| formula | symmetry | system | method | remark | result | expt. |
|---|---|---|---|---|---|---|
| GeSi$_{3}$ | Pm | Ga dopant on a Si site (site 2 of 9), 1/18 substitution | PBE | - | ΔE$_{sub}$ 0.5 eV | - |
| CaSrSi | Pnma | neutral Sr vacancy defect, supercell of 24 atoms | PBEsol | - | computed largest eigenvalue gap in the neighborhood of the Fermi level 0.522 eV; computed HOMO-LUMO energy gap ΔE$_{HL}$ 0.000 eV | - |
| Al$_{4}$Ga$_{3}$InP$_{6}$As$_{2}$ | Cm | - | PBEsol | doubtful: it includes the strain energy of another functional's geometry | enthalpy of mixing ΔH$_{mix}$ from the Amm2 end members Ga$_{2}$Al$_{2}$P$_{3}$As and In$_{2}$Al$_{2}$P$_{3}$As 6.150 meV/atom | - |
| tsumoite (bismuth monotelluride) | - | neutral Bi on the Te site (site 3 of 3), 36-atom host supercell, Te-rich regime | SevenNet-l3i5 (machine-learned potential) | doubtful: it includes the strain energy of another functional's geometry | E$_{form}$ 1.2 eV | - |
| In$_{2}$Al$_{2}$P$_{3}$As | Amm2 | - | revTPSS | - | enthalpy of mixing ΔH$_{mix}$ from the Amm2 end members In$_{4}$P$_{3}$As and Al$_{4}$P$_{3}$As 13.29 meV/atom | - |
| beta-Mn2V2O7 | C2/m | - | r2SCAN | - | length of lattice vector a 6.423 Å; unit cell dimension b 8.692 Å; length of lattice vector c 4.996 Å; ρ$_{calc}$ 3.944 g/cm^3; mean nearest-neighbour distance 1.789 Å; β (conventional cell) 102.2 deg | a = 6.713, b = 8.725, c = 4.969 Å (beta, monoclinic, diffraction, on the paper's own axes), density 3.8 g/cm³ (thortveitite type, X-ray) |
| gallium phosphide (GaP) | R$\bar{3}$m | neutral Ga on the P site, 28-atom host supercell, Ga-rich regime | MACE-MPA-0 (machine-learned potential) | - | E$_{form}$ 0.5 eV | - |
| Ag$_{3}$LiBr$_{4}$ | C2/m | (0 1 0) facet, 4.1 Å thick | PBE | - | conduction band minimum below the vacuum level 3.6 eV | - |
| SbGaSe2Te | R3m | sheet, 2 layers | PBE+D4 | - | cleavage energy 0.5 J m⁻² | - |
| Mg$_{2}$Br$_{3}$Cl | Cm | - | RPBE+D3 | doubtful | directionally averaged hole effective mass (harmonic mean) 0.992 m₀ | - |
| thortveitite-type yttrium disilicate | - | (1 1 0) facet, 16.1 Å thick | PBE0@PBE | - | ionisation energy 8.1 eV | - |
| ZnIr$_{2}$B$_{2}$ | I4/mmm | - | PET-OMat-S (machine-learned potential) | - | ΔH$_{f}$ -0.3 eV/atom | - |
| GaAlNAs | P3m1 | - | PBEsol | - | density of states within about 0.2 eV of the Fermi energy 0.146 states/eV per atom | - |
| TaS2 | R-3m | - | r²SCAN+rVV10 | - | volume per atom 20 Å3/atom | TaS2 (Fmm2): volume 35.06 Å³/atom (diffraction) |
| Cu2Sb-type manganese aluminum germanide | - | - | LDA | - | density of states within about 0.2 eV of the Fermi energy 0.594 states/eV per atom; spin polarization P close to the Fermi level -19.76 %; highest spin moment of any atom 2.106 μB | ordered moment 1.7 μB (Cu2Sb type, for Mn, M(I) site) |
| Mo$_{4}$S$_{3}$Se$_{5}$ | P3m1 | Sc dopant on a Mo site (site 2 of 4), 1/12 substitution | rev-vdW-DF2 | doubtful | total spin magnetic moment of the cell 0.143 μB; highest spin moment of any atom 0.035 μB | - |